Simulation summary

crystal, symmetry, case, functional, remark, result, experiment
L1₂-ordered Pt3Ag, -, "Li atom occupying a Pt lattice site (Li_Pt), 1 in 24", DFT-PBEsol, -, D(E) averaged from about 0.4 eV below to about 0.4 eV above EF 0.879 states/eV per atom, -
intermetallic V6Cr7, R-3m, "Mo atom occupying a vanadium lattice site (Mo_V) (15-fold site), 1 in 24", mBEEF, -, D(E) averaged from about 0.4 eV below to about 0.4 eV above EF 1.024 states/eV per atom, -
Pt7In, Fm-3m, "Ge substituting for In, 1 in 4", DFT-PBEsol, -, D(E) averaged from about 0.4 eV below to about 0.4 eV above EF 1.008 states/eV per atom, -
Hf2VN3 (hafnium vanadium nitride), P-3m1, "neutral missing N atom (Va_N) (next to 6 Hf), 24-atom cell, from the pure elements", DFT-HSE06, doubtful: it includes the strain energy of another functional's geometry, formation enthalpy 0.20 eV, -
Tl4PbTe3, I4/mcm, "Sb substituting for Te (8-fold site), 1 in 12", DFT-HSE06, -, theoretical largest gap near EF 0.215 eV; theoretical ε(lowest unoccupied) − ε(highest occupied) 0.000 eV, "undoped Tl4PbTe3 (tetragonal, I4/mcm): band gap 0.19 eV (single crystal, ellipsometry / UV-vis diffuse reflectance)"
AgAuAl2O4, P-6m2, "neutral Ag vacancy, 32-atom cell", DFT-r2SCAN, -, "avg. 1NN radial relaxation around the defect (+ outward, − inward) 0.065 Å; displacement d_max of the most displaced host atom 0.065 Å", -
ordered Hf0.5Zr0.5Ge, R-3m, "neutral missing Hf atom (v_Hf), 52-atom cell", DFT-PBEsol, -, D(E) averaged from about 0.4 eV below to about 0.4 eV above EF 0.346 states/eV per atom, -
SbTeSe, C2/m, "C substituting for Sb, 1 in 12", DFT-HSE06, -, energy of substitution 3.97 eV, -
CdHg6Te7, R3m, "neutral Te vacancy (site 2 of 7), 42-atom cell", DFT-HSE06, -, theoretical largest gap near EF 0.454 eV; theoretical ε(lowest unoccupied) − ε(highest occupied) 0.454 eV, -
In4GaP2As3, C2, "Hg substituting for In (next to 3 As and 1 P), 1 in 12", SG4, doubtful: it includes the strain energy of another functional's geometry, energy of substitution 1.20 eV, -
stannite CCdTS, -, "Si atom occupying a Sn lattice site (Si_Sn), 1 in 4", DFT-PBEsol, -, energy of substitution -0.73 eV, -
Sr2NiCu3Si2 (strontium nickel copper silicide), P3m1, -, DFT-HSE06, -, D(E) averaged from about 0.2 eV below to about 0.2 eV above EF 0.309 states/eV per atom, -